r2SCAN+rVV10 predicts that Ag6MoBr12 in R-3 has a V/N of 27 Å^3/atom.
r2SCAN gives K2SrSn4 in C2/c a V/N of 34 Å^3/atom.
r2SCAN predicts that Y4Mg3Cu in P4/mmm has a V/N of 26 Å^3/atom.
Experiment gives FeNi (P4/mmm) a volume of 11.49 Å³/atom (diffraction). r2SCAN predicts that FeNi in I4_1/amd has a V/N of 11 Å^3/atom.
r2SCAN+U predicts that CrW2O6 in P3 has a V/N of 11 Å^3/atom.
r2SCAN+rVV10 predicts that Cs2PuO2Br4 in C2/m has a V/N of 32 Å^3/atom.
r2SCAN+U+rVV10 predicts that ordered Rb0.5Li0.5MnBr3 in C2/c has a V/N of 33 Å^3/atom.
r2SCAN predicts that K3LiZr3S8 in R-3m has a V/N of 24 Å^3/atom.
r2SCAN predicts that Sc5Pd4Al in P4/mmm has a V/N of 18 Å^3/atom.
r2SCAN predicts that Hf2NiPt5 in Pbam has a V/N of 16 Å^3/atom.
Experimentally, CuN4S4Cl2 (Pnma) has a volume of 18.84 Å³/atom (diffraction). r2SCAN+rVV10 gives CuN4S4Cl2 in Pnma a V/N of 18 Å^3/atom.
r2SCAN predicts that Na2PbInF8 in Pmmm has a V/N of 13 Å^3/atom.
r2SCAN predicts that Mg2(AsO4)F in Cc has a V/N of 12 Å^3/atom.
r2SCAN predicts that SrIn2Al2 in I4/mmm has a V/N of 25 Å^3/atom.
r2SCAN+U predicts that Cr2P5O15 in P2/c has a V/N of 12 Å^3/atom.
r2SCAN predicts that BaIr2Si2 in P2_1/c has a V/N of 21 Å^3/atom.